Computed values

Crystal & Space group & System & Functional & Remark & VBM depth below vacuum [eV] & measured \\
\hline
orthorhombic Ge$_{2}$SSe & Pmc2$_{1}$, orthorhombic & 2D slab, 3-layer & rev-vdW-DF2 & doubtful & 4.6 & Ge2SSe (alloy, Pnma): ionisation energy 5.6 eV (XPS) \\
CuPt-ordered GaInSb$_{2}$ (11-20) & - & 9.1-Å-thick slab & r²SCAN & - & 4.8 & - \\
rhodium(III) sulfide & - & (0001)-oriented film, ~8 Å thick, outermost Rh replaced by In & WC & - & 5.3 & - \\
tetragonal GeSiO$_{4}$ (110) & I4$_{1}$md, tetragonal & 8.6-Å-thick slab & PBEsol & - & 8.5 & - \\